First-principles data

When a freestanding sheet of arsenious sulfide (As$_{2}$S$_{3}$) (uniaxially strained in-plane by +2%, normal to a shortest lattice vector, remaining dimensions unchanged) is calculated with PET-MAD-S 1.6 (machine-learned potential), the energy relative to the unstrained cell is 0.807 meV/atom and the uniaxial stress, positive in tension is 0.240 N/m. When a sheet of BiSbSTe2 is calculated with MACE-MPA-0 (machine-learned potential), the lowest optical phonon at the zone centre (negative if imaginary) is 39.72 cm⁻¹. We ran PET-OMAD-S (machine-learned potential) on HfO2 in P42/nmc and found that its volume is 10.9 Å³/atom. Experimentally, HfO2 (P21/c) has a volume of 11.53 Å³/atom (diffraction). When Nb3Mo3NiAl in Pmm2 is calculated with vdW-DF-C09, the volume is 15.5 Å³/atom. We ran GW (G0W0@PBE) on rhombohedral Fe$_{3}$RuSi$_{4}$ in No. 146 (biaxial ε$_{∥}$ = -0.5%, (0001) plane) (remark: doubtful: the gap is so narrow that the bands may be crossed or inverted) and found that its computed smallest direct gap is 0.139 eV. We ran PET-OMat-S (machine-learned potential) on V2CN in P4/mmm (-1.6% biaxial strain in the (110) plane) and found that its volume is 8.7 Å³/atom. When tetragonal O$_{6}$PbRu$_{2}$Sr in No. 121 is calculated with SevenNet-l3i5 (machine-learned potential), the formation energy is -1.34 eV/atom. We ran optB88-vdW on trigonal In$_{8}$S$_{2}$Se$_{3}$Te$_{3}$ in No. 156 (-2.4% [1$\bar{1}$00] uniaxial strain) and found that its volume is 32.5 Å³/atom. When monoclinic C$_{2}$Hf$_{3}$N in No. 12 (biaxial ε$_{∥}$ = +1.5%, (010) plane) is calculated with GGA-PBEsol, the volume is 12.2 Å³/atom. When Ba4MnNbO8 in Cmmm is calculated with PBE+U, the largest spin moment on one atom is 3.890 μB. When Li2GeS3 in Cc is calculated with HSE, the computed smallest direct gap is 3.737 eV. We ran r²SCAN on ilmenite-type MnNiO$_{3}$ in No. 148 (uniaxial ε_[1$\bar{1}$00] = +4.5%, ε$_{⊥}$ = 0) (remark: not the ground state) and found that its largest spin moment on one atom is 3.074 μB. Experiment gives unstrained MnNiO3 (R-3) an ordered moment of 2.2 μB (for Mn, neutron diffraction). We ran PBE0 on tetragonal PSN (Pb$_{2}$ScNbO$_{6}$) in No. 123 and found that its computed smallest direct gap is 3.132 eV. In experiments on Pb2ScNbO6 (alloy, Pm-3m), the band gap is 3.2 eV (optical absorption edge). We ran HSE06@PBE on tetragonal SrHfO3 in I4/mcm (+2.25% uniaxial strain along [100]) and found that its computed smallest direct gap is 5.733 eV. Experimentally, SrHfO3 (Pnma) has a band gap of 6.1 eV (film, spectroscopic ellipsometry). When TiGe3O6 in P4/mmm is calculated with LDA, the formation energy is -1.83 eV/atom. We ran GGA-PBEsol on trigonal Hg$_{2}$MgTe$_{3}$ in No. 156 (remark: doubtful: the k-mesh, or the interpolation on it, may be too coarse) and found that its shear modulus (Hill average) is 11.09 GPa, its Young's modulus (Hill average) is 30.43 GPa, its elastic constant C11 is 58.71 GPa, its elastic constant C12 is 35.97 GPa, its elastic constant C13 is 26.55 GPa and its elastic constant C33 is 62.09 GPa. We ran GGA-PBEsol on orthorhombic Co$_{2}$CuO$_{2}$S$_{2}$ in No. 74 (+1% [001] uniaxial strain) and found that its volume is 11.5 Å³/atom. We ran PBE+D3(BJ) on In3GaSe2S2 in P3m1 and found that its mean electron effective mass is 0.11 m_e. When tetragonal MoPd$_{3}$Si$_{3}$W$_{2}$ in No. 107 is calculated with PET-MAD-S 1.6 (machine-learned potential) (remark: doubtful: it relaxed to a cell whose proportions differ from the given one's by over 8%), the bulk modulus is 214 GPa. We ran GGA-PBEsol on PbZnO2 in P4/nmm (+3% biaxial strain in the (001) plane, other dimensions held) (remark: without LO-TO splitting) and found that its highest zone-center phonon frequency is 467 cm-1. When triclinic Hf$_{4}$O$_{7}$S in No. 1 (+2% [010] uniaxial strain) is calculated with LDA, the lattice constant a is 5.083 Å, the lattice constant b is 5.250 Å, the lattice constant c is 5.279 Å, the density is 10.27 g/cm³, the mean distance to the nearest neighbour is 2.093 Å and the shortest distance from Hf to its first shell of neighbours is 2.000 Å. We ran MACE-MPA-0 (machine-learned potential) on MgCuAl4O8 in F-43m and found that its longitudinal speed of sound in a polycrystal is 8.656 km/s, its transverse speed of sound in a polycrystal is 4.678 km/s and its elastic Debye temperature is 727.4 K. When rhombohedral As$_{4}$Ga$_{8}$NP$_{3}$ in No. 160 is calculated with GGA-PBEsol (remark: doubtful), the elastic constant C44 is 41.25 GPa, the Poisson's ratio (Hill average) is 0.252, the Vickers hardness (empirical estimate) is 7.189 GPa, the longitudinal speed of sound in a polycrystal is 5.369 km/s, the transverse speed of sound in a polycrystal is 3.092 km/s and the elastic Debye temperature is 376.0 K. We ran LDA on orthorhombic HfMgNb$_{2}$ in No. 25 (under 8 GPa) and found that its density of states within about 0.2 eV of the Fermi level is 1.031 states/eV per atom.